Formula	Space group	System	Functional	Remark	Result	lab value
AsNS2F6	C2/m	under 0.5 GPa pressure	r2SCAN+D3(BJ)	-	lowest optical-branch frequency at the BZ center (negative for an imaginary mode) 61.98 cm^-1	-
wurtzite BeO	P63mc	at 4 GPa	PBEsol	without LO-TO splitting	maximum zone-center phonon frequency (no LO-TO splitting) 885 cm^-1	BeO (bromellite, P63mc) at ambient pressure: highest zone-centre phonon 1097 cm⁻¹ (Raman)
HfSnO3	P21/m	-	r2SCAN	-	transverse acoustic velocity vT in polycrystalline form 2.710 km s⁻¹; Debye temperature ΘD from the average sound velocity 368.6 K	-
SrMgAg2In2	P-3m1	-	HISS+SOC	-	lowest optical-branch frequency at the BZ center (negative for an imaginary mode) 47.97 cm^-1	-
Cu3WMg2	P4/mmm	constrained to the Mg2WRh3 lattice	PBEsol	-	average DOS within approximately ±0.2 eV of the Fermi level 0.414 states/eV per atom; intraband plasma frequency ωp (isotropic average) 5.884 eV; basal-plane Drude plasma energy ħω_p 6.533 eV; unscreened plasma frequency along c 4.303 eV; mean ρ0 × λ over crystal directions 10.09 10⁻¹⁶ Ω m²; basal-plane resistivity scaling figure of merit (ρ0λ) 8.648 10⁻¹⁶ Ω m²	-
Na2KBN2	I4/mmm	-	WC	-	mean atomic volume 15.2 Å3/atom	-
In8Au3Cu	Pm-3m	-	rMS-RPBEl	-	mean atomic volume 22.9 Å3/atom	-
Co2Ru3W	P-6m2	-	PBEsol	-	elastic constant C13 178.5 GPa; elastic constant C33 547.0 GPa; elastic constant C44 127.9 GPa; maximum local spin moment 1.072 μ_B; ν (Hill average) 0.297; polycrystalline P-wave velocity 6.070 km s⁻¹	-
Co5Rh	P4/mmm	-	HSE06	-	calculated bandgap 0.00 eV	-
ordered Mg0.5Zn0.5O	P4/nmm	biaxially strained by -3% in the (001) plane, cell otherwise fixed	DD-RSH-CAM	-	calculated bandgap 5.78 eV	Mg0.5Zn0.5O (alloy, P63mc): band gap 4.5 eV (film)
SrS3	Aea2	-	DD-RSH-CAM	-	calculated direct gap Eg,dir 2.764 eV	-
Al2B4As3Sb3	P3m1	constrained to the Ga2B4As3Sb3 lattice	r2SCAN	-	mean NN distance 2.228 angstrom; mean distance between the aluminum site and the 4 closest atoms 2.412 angstrom	-
Mg5OSe4	I-4m2	-	r2SCAN+D3(BJ)	-	ΔHf -1.66 eV atom⁻¹	-
PdTa	P4/nmm	-	optPBE-vdW	-	average DOS within approximately ±0.4 eV of the Fermi level 0.686 states/eV per atom	-
ordered Ga0.75Al0.25P0.25As0.75	P3m1	-	PBE0	-	calculated direct gap Eg,dir 2.338 eV	-
AuBaBSe3	C2/m	under 6 GPa pressure	PBEsol	-	lowest optical-branch frequency at the BZ center (negative for an imaginary mode) 16.99 cm^-1	-